Computed values

* Zn2PCl (P3m1): r2SCAN average volume per atom 22.5 Å3/atom
* LuCoTeSe (P3m1): LDA average volume per atom 18.9 Å3/atom
* MnCd (Pm-3m): LDA (remark: not the ground state) net spin moment 1.84 μB/atom
* LiLaTi2O6 (Pmm2): LDA (remark: doubtful) CBM effective mass 0.79 m0
* Al2InGaO6 (P-6m2): PBEsol (remark: doubtful: it includes the strain energy of another functional's geometry) ΔEf -2.06 eV atom⁻¹
* Mg2Zn3O5 (Imm2), (010)-plane biaxial strain: +3%, cell clamped out of plane: SevenNet-0 (machine-learned potential) elastic strain energy 18.75 meV/atom, average in-plane normal stress (+ tensile, − compressive) 7.661 GPa
* Fe2CoPd (P4mm), on the lattice of Fe2CoNi: revTPSS net spin moment 1.89 μB/atom
* In2CuSn (P4/mmm): PBE average volume per atom 22.3 Å3/atom
* NbVN2 (P-6m2): PBE (remark: doubtful) density of electronic states g(E) within roughly 0.2 eV on either side of the Fermi level 0.148 states/eV per atom
* rock-salt zinc monoxide: PBEsol average volume per atom 9.7 Å3/atom; vs lab value: ZnO (P63mc): volume 11.80 Å³/atom (diffraction)
* ZnGeCl6, sheet: PET-MAD-S 1.6 (machine-learned potential) ΔEf -1.08 eV atom⁻¹
* MnNiCo6 (P4/mmm): MEAM (force field) bulk modulus B0 198 GPa